{"compound": "LaCuZrN2", "space_group": "Pm", "method": "DFT (r2SCAN)", "volume [Å³/atom]": 14.3}
{"compound": "FeO (iron(II) oxide)", "space_group": "I4_1/acd, tetragonal", "method": "r²SCAN+U", "density [g/cm³]": 4.95, "energy above competing phases [meV/atom]": 63, "measured": "FeO (B1, Fm-3m): density = 5.745 g/cm³"}
{"compound": "NiTi2NbN5", "space_group": "Cmcm, orthorhombic", "method": "DFT (r2SCAN)", "largest atomic moment [μB]": 1.40, "magnetisation [T]": 0.00, "lead of parallel spins over the best other order [meV per magnetic atom]": -53}
{"compound": "LaInGa2O6", "space_group": "Pnma, orthorhombic", "method": "DFT (r2SCAN)", "density [g/cm³]": 6.71, "energy above competing phases [meV/atom]": 70, "cohesive energy [eV/atom]": 5.32}
{"compound": "Tl2BeSnTe4", "space_group": "I-42m, tetragonal", "method": "r²SCAN+rVV10", "computed least direct gap [eV]": 0.81}
{"compound": "Zr2CI2", "space_group": "R-3m, rhombohedral", "method": "rev-vdW-DF2", "magnetic moment [μB/atom]": 0.00}
{"compound": "MgTi3V9O16", "space_group": "R-3m, rhombohedral", "method": "r²SCAN+U, by a search for non-collinear orders", "net moment with spins free to turn [μB per formula unit]": 0.00}
{"compound": "MnAl6", "space_group": "Cmcm, orthorhombic", "method": "DFT (r2SCAN)", "shear modulus [GPa]": 69, "Young's modulus [GPa]": 165}
{"compound": "CrBi3As", "space_group": "P1, triclinic", "method": "r²SCAN+rVV10", "remark": "the magnetic order is undecided", "largest atomic moment [μB]": 2.95, "magnetisation [T]": 0.00, "size of the spin polarisation at Fermi level [%]": 5, "lead of parallel spins over the best other order [meV per magnetic atom]": -63}
{"compound": "ZnSnS", "space_group": "I4_1md, tetragonal", "method": "r²SCAN+rVV10", "magnetic moment [μB/atom]": 0.00}
{"compound": "FrRaHgSb", "space_group": "F-43m, cubic", "system": "(311) facet", "method": "DFT (r2SCAN)", "remark": "perhaps lowered by a distortion", "surface energy [J/m2]": 0.32}
{"compound": "Cs3MgInSn3", "space_group": "P2_12_12_1, orthorhombic", "method": "HSEsol", "volume [Å³/atom]": 44.6}
{"compound": "Pb2SbF", "space_group": "R-3m, rhombohedral", "system": "(10-14) facet", "method": "r²SCAN+rVV10", "work function [eV]": 3.74}
{"compound": "Ag4NiTe4", "space_group": "P-3m1, trigonal", "method": "r²SCAN+rVV10", "formation energy [eV/atom]": 0.02}
{"compound": "CaSmAlTiO6", "space_group": "Pc", "method": "B3LYP", "density [g/cm³]": 5.44, "energy above competing phases [meV/atom]": 49}
{"compound": "Na2Ba2Ag2Pb3Bi2Te7", "space_group": "P3m1", "method": "r²SCANh", "volume [Å³/atom]": 35.6}
{"compound": "Sr2ZnCoO4", "space_group": "P3_121, trigonal", "method": "PET-OMat, harmonic, on a structure that the potential relaxed and DFT didn't", "lowest optical phonon at Γ (negative if imaginary) by a learned potential [cm⁻¹]": 35, "highest phonon at Γ without the LO shift by a learned potential [cm⁻¹]": 591, "lowest phonon among the waves that double the cell (negative if imaginary) by a learned potential [cm⁻¹]": 21, "most imaginary phonon (negative, or 0 if there is none) by a learned potential [cm⁻¹]": 0, "top of the phonon spectrum by a learned potential [cm⁻¹]": 598, "mean phonon frequency by a learned potential [cm⁻¹]": 249}
{"compound": "YO2", "space_group": "I4/mmm, tetragonal", "method": "DFT (r2SCAN)", "formation energy [eV/atom]": -3.00}
{"compound": "Nb5O6", "space_group": "P4/mmm, tetragonal", "method": "DFT (r2SCAN)", "volume [Å³/atom]": 13.1}
{"compound": "V(AsO3)(O2)", "space_group": "Cc, monoclinic", "method": "DFT (r2SCAN)", "volume [Å³/atom]": 15.8, "measured": "V(AsO3)(O2) (P21/c): volume = 11.92 Å³/atom (298 K, diffraction)"}
{"compound": "BiCu3Fe4O12", "space_group": "Im-3", "method": "DFT (r2SCAN)", "formation energy [eV/atom]": -1.24}
{"compound": "MgV2S3", "space_group": "R-3c, rhombohedral", "method": "PBEsol+DMFT at 600 K, paramagnetic", "largest instantaneous local moment along one axis by DMFT [μB]": 3.03, "paramagnet's largest lasting local moment along one axis by DMFT [μB]": 2.88, "gap of the paramagnet by DMFT [eV]": 1.4}
{"compound": "Gd2TaO5", "space_group": "P-1, triclinic", "method": "DFT (r2SCAN)", "volume [Å³/atom]": 13.7}
{"compound": "Ca3NbO5", "space_group": "C2/m, monoclinic", "method": "DFT (r2SCAN)", "formation energy [eV/atom]": -3.04}